Calculated properties

The (101) face of tetragonal SmZn12 intermetallic [I4/mmm] was studied in r2SCAN, where its surface energy equals 1.07 J/m2.
Within r2SCAN, the (110) face of tetragonal Pd6CuGa2 intermetallic [P42/mnm] is found to have a surface energy of 1.54 J/m2.
Au on Pb's site in beta-PbO [Pbcm] was studied in the study of a defect (r²SCAN+rVV10, along one configuration coordinate), where its width of the defect's emission band at half its height, at 300 K equals 0.58 eV and its defect's Huang-Rhys factor equals 37.3.
Within r²SCAN+rVV10, trigonal MgBe2P2 (magnesium beryllium phosphide) [P-3m1] is found to have a density of 2.44 g/cm³, an energy above competing phases of -89 meV/atom and a cohesive energy of 3.92 eV/atom.
10H-SiC [P3m1] was studied in r²SCAN+rVV10, where its volume equals 10.3 Å³/atom. Measurements on it find a volume of 10.34 Å³/atom (diffraction).
Within r2SCAN, the (010) surface of La9Ni5O19 [Pmma] is found to have a surface energy of 1.39 J/m2.
rhombohedral Sc3GaO6 (scandium gallium oxide) [R-3] was studied in r²SCAN, harmonic, where its lowest optical phonon at Γ (negative if imaginary) by r2SCAN equals 149 cm⁻¹, its highest phonon at Γ without the LO shift by r2SCAN equals 693 cm⁻¹, its lowest phonon among the waves that double the cell (negative if imaginary) by r2SCAN equals 105 cm⁻¹, its most imaginary phonon (negative, or 0 if there is none) by r2SCAN equals 0 cm⁻¹, its top of the phonon spectrum by r2SCAN equals 726 cm⁻¹ and its mean phonon frequency by r2SCAN equals 378 cm⁻¹.
Within r²SCAN+rVV10, monoclinic Rb3GeTe3 [C2/c] is found to have a density of 4.25 g/cm³, an energy above competing phases of -63 meV/atom and a cohesive energy of 2.97 eV/atom.